{"compound": "tetragonal Zr2V4TaMoGe4", "space_group": "I4mm, no. 107", "method": "HSE06 hybrid DFT", "D(E) averaged from about 0.4 eV below to about 0.4 eV above EF [states/eV per atom]": 0.327}
{"compound": "CuAu-type NiPt", "system": "+2.4% biaxial strain in the (100) plane", "lab value": "unstrained Ni0.5Pt0.5 (alloy, Fm-3m): ordered moment = 0.28 μB (for Ni, magnetic diffuse neutron scattering)", "method": "DFT (PBEsol)", "D(E) averaged from about 0.2 eV below to about 0.2 eV above EF [states/eV per atom]": 1.551, "Fermi-surface average of vF [10⁵ m/s]": 3.093, "spin polarisation of the electronic states near the Fermi level [%]": -50.22, "maximum local spin moment [μ_B]": 0.707, "strain energy [meV/atom]": 18.73, "average in-plane stress (σxx + σyy)/2 (tensile > 0) [GPa]": 9.508}
{"compound": "cubic lanthanum ferrite", "space_group": "Pm-3m, no. 221", "lab value": "LaFeO3 (orthorhombic perovskite, Pnma): ordered moment = 3.9 μB (for Fe)", "method": "r2SCAN meta-GGA", "D(E) averaged from about 0.2 eV below to about 0.2 eV above EF [states/eV per atom]": 0.297, "spin polarisation of the electronic states near the Fermi level [%]": -34.13, "maximum local spin moment [μ_B]": 3.614, "energy relative to the P4/mbm phase [meV/atom]": 25.70}
{"compound": "orthorhombic LuInTe3", "space_group": "Cmc21, no. 36", "method": "MACE-MPA-0+D3(BJ) (machine-learned potential)", "lowest zone-center optical phonon frequency (negative if imaginary) [cm^-1]": 26.01}